DFT-HSE06 run on BaMg₂P₂O₈ (R3̄) finished: theoretical minimum direct band gap = 7.474 eV
GLLB-SC run on Mg₃Cd₃Se₂Te₄ (P3m1), -0.5% biaxial strain in the (0001) plane finished: theoretical energy gap = 2.0 eV
rVV10 run on TaWV₂S₈ (Pmm2), +1.6% biaxial strain in the (010) plane (remark: without LO-TO splitting) finished: highest Γ-point phonon frequency = 384 cm⁻¹
SevenNet-l3i5 (machine-learned potential) run on cadmium aluminum oxide (CdAl₂O₄) (P4̄2m) finished: lowest zone-centre optic mode frequency (negative when imaginary) = 108.2 cm⁻¹
rVV10 run on Ta₂TiIr (Fm3̄m) finished: average DOS within approximately ±0.2 eV of the Fermi level = 0.726 states/eV per atom, mean Fermi velocity ⟨v_F⟩ = 3.845 10⁵ m/s, shear modulus (VRH average) = 79.47 GPa, Young's modulus E in the Hill approximation = 212.3 GPa, C11 = 323.2 GPa, C12 = 161.5 GPa
DFT-r2SCAN run on Y₂ZnAl (Fm3̄m) finished: average DOS within approximately ±0.2 eV of the Fermi level = 0.549 states/eV per atom, mean Fermi velocity ⟨v_F⟩ = 4.227 10⁵ m/s, intraband plasma frequency ω_p (isotropic average) = 3.511 eV, bulk resistivity × MFP, directional mean = 19.06 10⁻¹⁶ Ω m²
DFT-HSE06 run on Li₂MgI₄ (C2/m) finished: lowest zone-centre optic mode frequency (negative when imaginary) = 30.11 cm⁻¹
DFT-HSE06 run on ordered Mg₀.₅Zn₀.₅S (R3̄m) finished: theoretical energy gap = 3.0 eV
DFT-PBEsol run on LaCuGa₃ (Fmm2) finished: lattice parameter a = 6.001 Å, lattice constant b = 6.007 Å, cell parameter along the c axis = 10.31 Å, crystal density = 7.358 g/cc, average nearest-neighbor distance = 2.557 Å, mean Ga–neighbor distance (4 nearest neighbors) = 2.555 Å
EAM (force field) run on Ti₃CuAl₂ (P3m1) finished: average volume per atom = 17 Å^3/atom
HSE12s run on ordered Sn₀.₁₂₅Si₀.₈₇₅ (P4̄m2), -0.5% biaxial strain in the (001) plane finished: theoretical minimum direct band gap = 0.859 eV
PBEsol+SOC run on D019 Fe3Sn (P63/mmc) finished: average DOS within approximately ±0.2 eV of the Fermi level = 0.647 states/eV per atom, maximum local spin moment = 2.360 Bohr magnetons, largest orbital moment magnitude on any atom = 0.073 Bohr magnetons; vs expt.: ordered moment = 2.2 μB (for Fe, saturation magnetisation)
DFT-HSE06 run on tetrarooseveltite (bismuth orthoarsenate) finished: crystal density = 7.627 g/cc, average nearest-neighbor distance = 1.816 Å, lattice parameter a = 5.092 Å, cell parameter along the c axis = 11.69 Å, average of the 8 shortest interatomic distances from the Bi site = 2.463 Å; vs expt.: density = 7.64 g/cm³ (tetrarooseveltite, scheelite type, from X-ray cell), a = 5.08, c = 11.7 Å (tetragonal)
HSEsol run on Y3Ga5O4 (C2) finished: theoretical energy gap = 0.0 eV
r2SCAN0 run on TiSnPtSe6 (P312), at 3 GPa finished: theoretical minimum direct band gap = 1.470 eV
DFT-HSE06 run on Ga3Al2P2Sb3 (R3m), -0.5% biaxial strain in the (0001) plane (remark: without LO-TO splitting) finished: highest Γ-point phonon frequency = 392 cm⁻¹
HSE03 run on heazlewoodite (trinickel disulphide) finished: average DOS within approximately ±0.2 eV of the Fermi level = 0.340 states/eV per atom
DFT-r2SCAN run on TlInTe2 (I-4m2) finished: ΔH_f = -0.4 eV per atom
DFT-r2SCAN run on Ca₃Fe₂PbO₉ (P3̄m1) (remark: doubtful: two programs disagree under PBEsol) finished: cell parameter along the c axis = 7.646 Å
DFT (LDA) run on ZrVSe₃Te (P3m1) finished: average DOS within approximately ±0.2 eV of the Fermi level = 0.503 states/eV per atom, spin polarization near the Fermi level = 10.19 %, maximum local spin moment = 0.720 Bohr magnetons
PET-OMAD-S (machine-learned potential) run on ordered Zr₀.₅Ti₀.₅N (P6̄m2) (remark: without LO-TO splitting) finished: highest Γ-point phonon frequency = 672 cm⁻¹
SG4 run on rhombohedral lanthanum aluminium oxide (R3̄c), -4.5% biaxial strain in the (0001) plane finished: average volume per atom = 10 Å^3/atom; vs expt.: unstrained LaAlO3 (R-3c): volume = 11.05 Å³/atom (diffraction)
DFT-PBEsol run on Ba₃SrMg₂As₄ (Cm) finished: hole effective mass m_h* harmonically averaged over directions = 0.392 mₑ, highest Γ-point phonon frequency of the simulation cell = 265.7 cm⁻¹, mixing energy relative to Ba₂MgAs₂ and Sr₂MgAs₂ in the Cmc21 structure = -6.846 meV/atom
rVV10 run on ordered Sn₂Te₀.₅S₂.₅ (Cm) (remark: doubtful: the cell and its end members may not have kept one structure) finished: mixing energy relative to Sn₂Te₃ and Sn₂S₃ in the P3̄m1 structure = 7.078 meV/atom